Task: estimate the SevenNet-0 (machine-learned potential) result for ZrCu2Ga (Fm-3m) (remark: without LO-TO splitting).
Answer: top optical phonon 175 cm-1

Q: What does HSE12s give for wolframite InTaO4 (-1% biaxial strain in the (001) plane) (remark: without LO-TO splitting)?
A: The top optical phonon is 865 cm-1.
Experimentally, unstrained InTaO4 (P2/c) has a highest zone-centre phonon of 829 cm⁻¹ (powder, Raman scattering).